* rhombohedral Hf₃SeS₅ [R3]: PET-OMat-S+D3(BJ) (machine-learned potential) elastic constant C44 10.76 GPa, Poisson's ratio (Hill average) 0.223
* hexagonal NbS [P-6m2]: PET-OMAD-S (machine-learned potential) elastic constant C44 117.1 GPa, Poisson's ratio (Hill average) 0.304, longitudinal speed of sound in a polycrystal 6.338 km/s, transverse speed of sound in a polycrystal 3.366 km/s, elastic Debye temperature 452.2 K
* trigonal SrCa₂As₂ [P-3m1]: PET-OMat-S+D3(BJ) (machine-learned potential) elastic constant C44 33.44 GPa, Poisson's ratio (Hill average) 0.263, longitudinal speed of sound in a polycrystal 4.381 km/s, transverse speed of sound in a polycrystal 2.483 km/s, elastic Debye temperature 265.7 K
* Cd8S5Te3 [P3m1]: PET-MAD-S 1.6 (machine-learned potential) elastic constant C44 12.75 GPa, Poisson's ratio (Hill average) 0.362, longitudinal speed of sound in a polycrystal 3.667 km/s, transverse speed of sound in a polycrystal 1.704 km/s, elastic Debye temperature 186.7 K
* B2 PdAl [Pm-3m]: DFT-r2SCAN elastic constant C44 92.31 GPa, Poisson's ratio (Hill average) 0.346, longitudinal speed of sound in a polycrystal 5.678 km/s, transverse speed of sound in a polycrystal 2.752 km/s, elastic Debye temperature 380.1 K
* tetragonal ordered Cd₀.₂₅Hg₀.₂₅Zn₀.₅Se [P-42m]: PET-OMat-S+D3(BJ) (machine-learned potential) elastic constant C44 27.71 GPa, Poisson's ratio (Hill average) 0.341, longitudinal speed of sound in a polycrystal 3.633 km/s, transverse speed of sound in a polycrystal 1.785 km/s, elastic Debye temperature 202.2 K
* tetragonal Ba₄GeP [P4/mmm]: PET-MAD-S 1.6 (machine-learned potential) elastic constant C44 8.62 GPa, Poisson's ratio (Hill average) 0.311, longitudinal speed of sound in a polycrystal 3.169 km/s, transverse speed of sound in a polycrystal 1.658 km/s, elastic Debye temperature 161.6 K
* tetragonal Ta₂RhCo [P4/mmm]: PET-OMat-S (machine-learned potential) elastic constant C44 81.38 GPa, Poisson's ratio (Hill average) 0.369, longitudinal speed of sound in a polycrystal 4.537 km/s, transverse speed of sound in a polycrystal 2.066 km/s, elastic Debye temperature 280.9 K
* tetragonal BSi₂Bi [I-42d]: PET-OMAD-S (machine-learned potential) elastic constant C44 62.49 GPa, Poisson's ratio (Hill average) 0.270, longitudinal speed of sound in a polycrystal 5.006 km/s, transverse speed of sound in a polycrystal 2.809 km/s, elastic Debye temperature 348.1 K
* MgScIrSi [F-43m]: DFT-PBEsol elastic constant C44 86.32 GPa, Poisson's ratio (Hill average) 0.355
* trigonal ordered Mg₀.₃₇₅Zn₀.₆₂₅S₀.₆₂₅Se₀.₃₇₅ [P3m1]: PET-OMat-S+D3(BJ) (machine-learned potential) elastic constant C44 20.54 GPa, Poisson's ratio (Hill average) 0.330, longitudinal speed of sound in a polycrystal 5.029 km/s, transverse speed of sound in a polycrystal 2.533 km/s, elastic Debye temperature 303.2 K
* Y2In2Se [R-3m]: PET-OMat-S (machine-learned potential) elastic constant C44 41.63 GPa, Poisson's ratio (Hill average) 0.258, longitudinal speed of sound in a polycrystal 4.048 km/s, transverse speed of sound in a polycrystal 2.312 km/s, elastic Debye temperature 257.1 K
* tetragonal PrSeF [P4/nmm]: DFT-PBEsol elastic constant C44 47.89 GPa, largest spin moment on one atom 1.951 μB, Poisson's ratio (Hill average) 0.284, longitudinal speed of sound in a polycrystal 4.575 km/s, transverse speed of sound in a polycrystal 2.510 km/s, elastic Debye temperature 313.1 K
* alpha-cristobalite-like CO₂ [P4₁2₁2]: DFT-r2SCAN elastic constant C44 205.3 GPa, highest zone-centre vibration of the computed cell 1259 cm⁻¹, Poisson's ratio (Hill average) 0.118, longitudinal speed of sound in a polycrystal 10.23 km/s, transverse speed of sound in a polycrystal 6.731 km/s, elastic Debye temperature 1119 K; vs observed: CO2 (Pa-3): Poisson's ratio 0.26 (80 K), longitudinal speed of sound 2.9 km/s (80 K, sound velocity measurement by Yamashita and Kato), transverse speed of sound 1.65 km/s (80 K, sound velocity measurement by Yamashita and Kato); CO2 (solid, Pa-3): Debye temperature 140 K (calorimetric, from low-temperature heat capacity)
* CaBiO3 [R3]: SevenNet-0 (machine-learned potential) elastic constant C44 40.13 GPa, Poisson's ratio (Hill average) 0.305, longitudinal speed of sound in a polycrystal 4.528 km/s, transverse speed of sound in a polycrystal 2.398 km/s, elastic Debye temperature 320.6 K
* hexagonal Zr₃Rh₂PdAl₃ [P-62m]: SevenNet-l3i5 (machine-learned potential) elastic constant C44 30.42 GPa, Poisson's ratio (Hill average) 0.419, longitudinal speed of sound in a polycrystal 4.907 km/s, transverse speed of sound in a polycrystal 1.829 km/s, elastic Debye temperature 237.5 K
* MgSn2Te3 [P-3m1]: MACE-MPA-0 (machine-learned potential) elastic constant C44 30.57 GPa, Poisson's ratio (Hill average) 0.276, longitudinal speed of sound in a polycrystal 3.449 km/s, transverse speed of sound in a polycrystal 1.920 km/s, elastic Debye temperature 202.7 K
* tetragonal Pb₄SbSe₂Br [I4/mmm]: DFT-PBEsol elastic constant C44 9.78 GPa, highest zone-centre vibration of the computed cell 134.9 cm⁻¹, Poisson's ratio (Hill average) 0.306, longitudinal speed of sound in a polycrystal 2.969 km/s, transverse speed of sound in a polycrystal 1.570 km/s, elastic Debye temperature 167.6 K
* rhombohedral La₂InFeO₆ [R-3]: SevenNet-l3i5 (machine-learned potential) (remark: not the ground state) elastic constant C44 31.16 GPa, Poisson's ratio (Hill average) 0.361, longitudinal speed of sound in a polycrystal 4.872 km/s, transverse speed of sound in a polycrystal 2.275 km/s, elastic Debye temperature 320.5 K
* LiInAs [P-3m1]: PET-OMat-S (machine-learned potential) elastic constant C44 22.56 GPa, Poisson's ratio (Hill average) 0.237, longitudinal speed of sound in a polycrystal 3.912 km/s, transverse speed of sound in a polycrystal 2.296 km/s, elastic Debye temperature 264.3 K
* tetragonal La₂P [I4₁/amd]: MACE-MPA-0 (machine-learned potential) elastic constant C44 14.88 GPa, Poisson's ratio (Hill average) 0.277, longitudinal speed of sound in a polycrystal 3.623 km/s, transverse speed of sound in a polycrystal 2.011 km/s, elastic Debye temperature 205.9 K
* CsCdP [P63/mmc]: PET-OMAD-S (machine-learned potential) elastic constant C44 12.67 GPa, Poisson's ratio (Hill average) 0.253, longitudinal speed of sound in a polycrystal 3.121 km/s, transverse speed of sound in a polycrystal 1.794 km/s, elastic Debye temperature 187.2 K
* MgTiIrZn [F-43m]: DFT-HSE06 elastic constant C44 77.74 GPa, Poisson's ratio (Hill average) 0.344, longitudinal speed of sound in a polycrystal 4.887 km/s, transverse speed of sound in a polycrystal 2.384 km/s, elastic Debye temperature 322.7 K
* LaZrCo2Ga2 [P-3m1]: MACE-MPA-0 (machine-learned potential) elastic constant C44 38.33 GPa, Poisson's ratio (Hill average) 0.271, longitudinal speed of sound in a polycrystal 4.314 km/s, transverse speed of sound in a polycrystal 2.419 km/s, elastic Debye temperature 300.3 K
* cubic BeCuP [F-43m]: DFT-PBEsol elastic constant C44 54.17 GPa, Poisson's ratio (Hill average) 0.332, longitudinal speed of sound in a polycrystal 6.446 km/s, transverse speed of sound in a polycrystal 3.236 km/s, elastic Debye temperature 466.9 K
* trigonal Ba₂CaBi₂ [P-3m1]: PBEsol+D3(BJ) elastic constant C44 13.10 GPa, highest zone-centre vibration of the computed cell 127.0 cm⁻¹, energy of mixing from Ba3Bi2 and Ca3Bi2 in the P-3m1 structure 54.7 meV/atom, Poisson's ratio (Hill average) 0.339, longitudinal speed of sound in a polycrystal 2.670 km/s, transverse speed of sound in a polycrystal 1.317 km/s
* tetragonal NbCu₂Al₃ [P4/mmm]: PET-OMAD-S (machine-learned potential) elastic constant C44 75.03 GPa, Poisson's ratio (Hill average) 0.346, longitudinal speed of sound in a polycrystal 5.551 km/s, transverse speed of sound in a polycrystal 2.695 km/s, elastic Debye temperature 373.2 K
* rhombohedral LaCuGe₂ [R-3m]: DFT-HSE06 elastic constant C44 35.35 GPa
* tetragonal ordered Ga₀.₂Al₀.₈Sb [I-4m2]: PET-OMAD-S (machine-learned potential) elastic constant C44 37.26 GPa, Poisson's ratio (Hill average) 0.248, Vickers hardness (empirical estimate) 4.316 GPa, longitudinal speed of sound in a polycrystal 4.356 km/s, transverse speed of sound in a polycrystal 2.520 km/s, elastic Debye temperature 271.0 K
* half-Heusler TiRhSb [F-43m]: vdW-DF elastic constant C44 50.19 GPa, Poisson's ratio (Hill average) 0.334, longitudinal speed of sound in a polycrystal 5.060 km/s, transverse speed of sound in a polycrystal 2.527 km/s, elastic Debye temperature 309.3 K
* cubic CuGaGe [F-43m]: DFT-PBEsol elastic constant C44 30.69 GPa, Drude plasma energy (mean over directions) 8.169 eV, resistivity times mean free path, ρλ (mean over directions) 8.637 10⁻¹⁶ Ω m², Poisson's ratio (Hill average) 0.375, longitudinal speed of sound in a polycrystal 4.266 km/s, transverse speed of sound in a polycrystal 1.908 km/s
* trigonal Sn₅Si₇ [P3m1]: DFT-PBEsol elastic constant C44 31.86 GPa, Poisson's ratio (Hill average) 0.275, Vickers hardness (empirical estimate) 5.004 GPa, longitudinal speed of sound in a polycrystal 5.002 km/s, transverse speed of sound in a polycrystal 2.786 km/s, elastic Debye temperature 313.4 K